Simulation summary

Within DFT (r2SCAN), Zr4MgSn in I422 is found to have a phonon-limited resistivity at 300 K of 84.9 μΩ cm. Within DFT (r2SCAN), RbNaAuSb in Ama2, No. 40 is found to have a density of 5.435 g/cm³, a mean distance to the nearest neighbour of 3.023 Å, a lattice constant a of 6.619 Å, a lattice constant b of 7.601 Å, a lattice constant c of 10.38 Å and a mean distance from the Sb site to its 2 nearest neighbours of 2.657 Å. Ga2Al4P3As3 in Pmm2, No. 25 was studied in DFT (PBEsol), where its bulk modulus equals 79 GPa. LiTiCu4 in F-43m, No. 216 (at the lattice parameters of LiZrCu4) was studied in PET-OMAD-S (machine-learned potential), where its lowest optical phonon at the zone centre (negative if imaginary) equals 84.10 cm⁻¹. CdLaYAl in F-43m, No. 216 was studied in rev-vdW-DF2, where its energy of formation equals -0.38 eV/atom. zinc metasilicate (ZnSiO3) in R-3c, No. 167 was studied in DFT (PBEsol), where its energy of formation equals -1.99 eV/atom. When ZnSiO3 (phase not stated) is measured, the formation enthalpy is -1260 kJ/mol (298 K). Within PET-OMat-S (machine-learned potential), MgMoO4 in C2/c is found to have a volume of 11.9 Å³/atom. In the lab, MgMoO4 (C2/m) shows a volume of 13.23 Å³/atom (293 K, diffraction). BeCN2 in I-4m2, No. 119 (+4.5% equibiaxial strain in (001), other strain components zero) was studied in PET-OMat-S (machine-learned potential), where its energy relative to the unstrained cell equals 22.98 meV/atom and its mean in-plane stress, positive in tension equals 7.698 GPa. Within LAK, In3Ir2Ag in P4/mmm, No. 123 is found to have a density of states within about 0.2 eV of the Fermi level of 0.334 states/eV per atom. Within TPSS, VPt in P4/mmm, No. 123 (-1% [001] uniaxial strain) is found to have a density of states within about 0.2 eV of the Fermi level of 0.683 states/eV per atom and a mean Fermi velocity of 4.580 10⁵ m/s. Within SCAN+rVV10, Sc3CoAl3Ge2 in P-62m (+1.5% biaxial strain in the (10-10) plane, other dimensions held) is found to have a density of states within about 0.2 eV of the Fermi level of 0.293 states/eV per atom, an energy relative to the unstrained cell of 5.243 meV/atom and a mean in-plane stress, positive in tension of 3.815 GPa. Within r²SCAN+SOC, Zr2Pt in Immm, No. 71 is found to have a density of states within about 0.4 eV of the Fermi level of 0.573 states/eV per atom. CoCuGa2 in I-4m2, No. 119 was studied in DFT (PBEsol), where its lowest optical phonon at the zone centre (negative if imaginary) equals 117.7 cm⁻¹. SnZnSe2 in P63mc was studied in DFT (r2SCAN) (remark: doubtful), where its mean electronic relative permittivity equals 7.790 and its long-wavelength refractive index (mean over directions) equals 2.791. HfS2 in P63mc was studied in hybrid DFT (HSE06), where its computed smallest direct gap equals 2.804 eV. Ta3W4Ru in Pmm2, No. 25 was studied in DFT (r2SCAN), where its phonon-limited resistivity at 300 K equals 51.1 μΩ cm. SnPtS2Se2 in Imm2, No. 44 was studied in DFT (PBEsol), where its lowest optical phonon at the zone centre (negative if imaginary) equals 60.67 cm⁻¹, its mean lattice thermal conductivity at 300 K equals 11.09 W/(m K) and its mean lattice thermal conductivity at 300 K with a single isotope of each element equals 11.37 W/(m K). Within HSE12, SnBiSe3 in R-3, No. 148 is found to have a computed smallest direct gap of 0.694 eV. Ag2PbBr4 in C2/m (+1.5% biaxial strain in the (010) plane) was studied in DFT (PBEsol) (remark: without LO-TO splitting), where its top optical phonon equals 162 cm-1. Within MACE-MPA-0 (machine-learned potential), Mg2Bi2O7 in C2/m, No. 12 is found to have a volume of 15.6 Å³/atom. layered hexagonal MgMoN2 (-0.8% [11-20] uniaxial strain) was studied in DFT (r2SCAN), where its lattice constant a equals 2.910 Å, its lattice constant c equals 10.53 Å, its density equals 6.410 g/cm³, its mean distance to the nearest neighbour equals 2.121 Å, its shortest distance from N to its first shell of neighbours equals 2.114 Å and its longest distance from N to its first shell of neighbours equals 2.151 Å. In experiments on unstrained MgMoN2 (P63/mmc), a = 2.911, c = 10.55 Å (298 K, diffraction). Within SevenNet-l3i5 (machine-learned potential), BaCaCdSe3 in Cmcm, No. 63 (remark: without LO-TO splitting) is found to have a top optical phonon of 194 cm-1. Ti3Mo3AgAl in R3, No. 146 was studied in DFT (r2SCAN), where its volume equals 15.9 Å³/atom. Within HISS, AuMgCu2 in P4/mmm, No. 123 is found to have a lowest optical phonon at the zone centre (negative if imaginary) of 114.9 cm⁻¹.